Calculated properties

tetragonal CdAg2SiTe4 (I-42m) | r²SCANh | volume: 31 Å³/atom
monoclinic chromium(III) tantalate (CrTaO4) (C2/m) | r²SCAN+U | density: 6.58 g/cm³ | energy above competing phases: 16 meV/atom
rhombohedral Ge3Te4 (R-3m) | r²SCAN+D4 | shear modulus: 6 GPa | Young's modulus: 16 GPa
Na4Ni5O10 (P-1) | Boltzmann equation in r²SCAN+U (remark: without scattering by spins) | ratio of the lattice thermal conductivity in r2SCAN+U at 300 K in the best direction to that in the worst: 2.3 | lattice thermal conductivity in r2SCAN+U at 300 K in the worst direction: 4.67 W/(m K) | mean lattice thermal conductivity at 300 K by the Boltzmann equation in r2SCAN+U: 8.37 W/(m K)
Ti2N (Fd-3m) | r2SCAN | volume: 12 Å³/atom; vs measured: Ti2N (I41/amd): volume = 12.58 Å³/atom (diffraction)
CdBiAs (P1) | r²SCAN+rVV10 | density: 8.02 g/cm³ | energy above competing phases: 157 meV/atom | cohesive energy: 2.24 eV/atom | states at Fermi level: 0.28 per eV per atom
MgZr8 (Cmcm) | r2SCAN | net magnetic moment: 0.0 μB/atom
Lu3B5O12 (Pmna) | r²SCAN, without spin-orbit coupling, over all directions | mean electron effective mass: 1.13 m_e
trigonal Cd2SeS (P3m1) | strained cells' levels (r²SCAN, without spin-orbit coupling) | holes' deformation potential: 1.8 eV
YMoB4 (Pbam) | HSE06, with r²SCAN's spin-orbit correction | calculated band gap in the photodiode: 0.52 eV
monoclinic HgCu2GeTe2Se2 (C2) | r²SCAN+rVV10 | free path beyond which half of the heat is carried at 300 K by the Boltzmann equation in r2SCAN: 56.7 nm | share of the heat-carrying phonons' scattering that is by four-phonon collisions at 300 K by the Boltzmann equation in r2SCAN: 22.8 %
tetragonal magnesium germanium diphosphide (MgGeP2) (I-42d), bands: hse06, direction: fastest, kelvin: 300, field: 100, length: 50, screening: 0.0169 | ensemble Monte Carlo (on r²SCAN's valleys corrected by HSE06, with an input set by hand) (remark: with an input chosen by hand) | maximum drift velocity of electrons: 0.81 10⁷ cm/s | field at which electrons reach 90% of their maximum velocity: 52 kV/cm | fall of the electrons' velocity between the field of its maximum and twice that field: 14 % | drift velocity of electrons at 100 kV/cm: 0.80 10⁷ cm/s | mean energy of electrons at 100 kV/cm: 0.155 eV | mean velocity of electrons over their first 50 nm at 100 kV/cm: 0.90 10⁷ cm/s
monoclinic ZrY4N5 (C2/m), spin-orbit: if heavy | linear response in r²SCAN | electron-phonon coupling λ: 0.31
Zr4Ga2S (Pbam) | r2SCAN | net magnetic moment: 0.0 μB/atom
tetragonal AlGaSb2 (I-42d) | r2SCAN | density: 4.84 g/cm³ | energy above competing phases: 3 meV/atom | cohesive energy: 3.13 eV/atom
PbTm2S4 (Pnma) | HSE06 | density: 6.70 g/cm³ | energy above competing phases: -3 meV/atom
Sr6CdSn(BO3)6 (R-3), (11-20) surface | r2SCAN | surface energy: 1.0 J/m2
hexagonal perovskite Ta4Ba5O15 | G0W0@r²SCAN (with r²SCAN's spin-orbit coupling added) | calculated least direct gap by G0W0 with spin-orbit coupling: 5.00 eV | calculated excess of the least direct gap over the band gap by G0W0 with spin-orbit coupling: 0.01 eV
hexagonal GaV2C (P63/mmc) | r2SCAN | formation energy: -0.6 eV/atom
monoclinic Al2Sr3As4 (C2/c) | phonons at Γ and the response to a field (r²SCAN+rVV10) | static permittivity, as AMSET was given it: 15.1 | polar phonon's effective energy: 23 meV
BiScTe3 (R3m) | r²SCAN+rVV10 | shear modulus: 20 GPa | Young's modulus: 50 GPa
LiBeP (P4/nmm), start: r²SCAN, carriers: holes | G0W0@r²SCAN, with spin-orbit coupling where it matters, averaged at 300 K, over all directions | mean hole mass by G0W0: 0.406 mₑ
monoclinic Al4Mo (Cm) | r²SCAN with the coupling to phonons | Sommerfeld coefficient γ in r2SCAN, with any correction for spin-orbit coupling: 6.27 mJ/(mol K²)
chalcopyrite copper aluminium disulphide | QSGW with the vertex | band gap by QSGW with the vertex: 3.46 eV | least direct gap by QSGW with the vertex: 3.46 eV; vs measured: band gap = 3.4 eV, band gap = 3.5 eV (chalcopyrite, 298 K)
tetragonal Ir2YB2C (I4/mmm), (112) facet | r2SCAN | work function: 4.5 eV
monoclinic ScMgBaF7 (P21/c) | r²SCAN+U | volume: 14 Å³/atom
tetragonal Sr5Ge3 (I4/mcm) | r2SCAN | volume: 33 Å³/atom; vs measured: volume = 32.61 Å³/atom (298 K, diffraction)
orthorhombic Sn2Mn3 (Pnma), (011) facet | r2SCAN | surface energy: 0.9 J/m2
Ca4Te3S (R3m) | DD-r²SCANH with spin-orbit coupling | calculated band gap: 4.1 eV
monoclinic Cs2N2F (C2/m), (112) facet | r2SCAN | surface energy: 0.2 J/m2
hexagonal iron germanium telluride (Fe3GeTe2) (P63/mmc) | r2SCAN | volume: 20 Å³/atom
monoclinic La2PbTe4 (C2/m) | r²SCAN+rVV10 | formation energy: -1.4 eV/atom